HSE06+D3 predicts that monticellite (calcium magnesium orthosilicate) has a volume of 11.8 Å³/atom. Measurements on CaMgSiO4 (Pnma) find a volume of 12.24 Å³/atom (diffraction). optB86b-vdW gives Ru3Sn7 (Im-3m) a volume of 20.8 Å³/atom. When it is measured, the volume is 20.46 Å³/atom (293 K, diffraction). PET-OMATPES (a learned potential that was trained on r2SCAN), at its own relaxed structure and not DFT's predicts that EuO (Fm-3m) has a volume of 15.9 Å³/atom. As measured, it has a volume of 17.01 Å³/atom (diffraction). r2SCAN+D4 gives ZnSO4·7H2O (P212121) a volume of 8.6 Å³/atom. BEEF-vdW gives CdI2-type manganese iodide a volume of 37.3 Å³/atom. r2SCAN meta-GGA gives BaTm2ZnO5 (Pnma) a volume of 13.3 Å³/atom. When BaTm2ZnO5 (Pnma) is measured, the volume is 13.57 Å³/atom (diffraction). r2SCAN+D3 gives Ba2Cu3O4Cl2 (I4/mmm) a volume of 19.0 Å³/atom. In experiments on it, the volume is 19.10 Å³/atom (diffraction). PBE0 gives AlB2-type holmium diboride a volume of 11.8 Å³/atom. As measured, it has a volume of 11.85 Å³/atom (diffraction). revPBE+D3 gives CrAs (Pnma) a volume of 14.4 Å³/atom. As measured, CrAs (Pnma) has a volume of 15.57 Å³/atom (diffraction). PBE+D3 gives cobalt phosphorus trisulfide (CoPS3) (C2/m) a volume of 16.9 Å³/atom. revPBE+D3 predicts that pyrochlore Cd2Re2O7 has a volume of 12.4 Å³/atom. Experimentally, it has a volume of 12.13 Å³/atom (diffraction). optB88-vdW predicts that zinc aluminate spinel (Fd-3m) has a volume of 9.7 Å³/atom. Experiment gives it a volume of 9.44 Å³/atom (diffraction). r2SCAN meta-GGA predicts that antifluorite rubidium monoxide has a volume of 25.7 Å³/atom. In the lab, Rb2O (Fm-3m) shows a volume of 25.52 Å³/atom (diffraction). r2SCAN meta-GGA predicts that tetragonal BTO has a volume of 13.1 Å³/atom. In experiments on BaTiO3 (P4mm), the volume is 12.81 Å³/atom (298 K, diffraction). HSE06 hybrid DFT gives chalcopyrite cadmium silicon arsenide (I-42d) a volume of 24.0 Å³/atom. r2SCAN meta-GGA predicts that tetraindium tritelluride (In4Te3) (Pnnm) has a volume of 33.2 Å³/atom. Measurements on it find a volume of 31.62 Å³/atom (diffraction). r2SCAN meta-GGA predicts that AuBe5-type ZrNi5 (F-43m) has a volume of 12.2 Å³/atom. r2SCAN-L gives beta-KBiSe2 a volume of 30.4 Å³/atom. In experiments on it, the volume is 30.22 Å³/atom (298 K, diffraction). revPBE predicts that GdPt2 (Fd-3m) has a volume of 19.5 Å³/atom. When it is measured, the volume is 18.54 Å³/atom (diffraction). r2SCAN0 gives Mn2ZnAs2 (P-3m1) a volume of 20.4 Å³/atom. Experiment gives it a volume of 19.13 Å³/atom (diffraction). vdW-DF-cx predicts that Cs2MgSn3Se8 (P212121) has a volume of 32.7 Å³/atom. Measurements on it find a volume of 33.29 Å³/atom (293 K, diffraction). revPBE gives orthorhombic antimony sulfide (remark: it relaxed far from the starting structure) a volume of 34.4 Å³/atom. When it is measured, the volume is 24.16 Å³/atom (diffraction). DFT-LDA gives Zn2MoO4(TeO3) (P21) a volume of 13.2 Å³/atom. Measurements on Zn2MoO4(TeO3) (P21) find a volume of 14.14 Å³/atom (293 K, diffraction). AM05 gives tetragonal CsAuCl3 perovskite a volume of 31.5 Å³/atom. In the lab, CsAuCl3 (I4/mmm) shows a volume of 30.49 Å³/atom (diffraction).